At the r2SCAN meta-GGA level, Ba4Au3Si20 (Pm-3n) shows a shear modulus G of 44 GPa and a Young modulus of 114 GPa.
According to r2SCAN meta-GGA, MnAl2O4 (Imma) has a shear modulus G of 104 GPa and a Young modulus of 267 GPa. When MnAl2O4 (Fd-3m) is measured, the shear modulus is 88.7 GPa (single crystal, Brillouin scattering).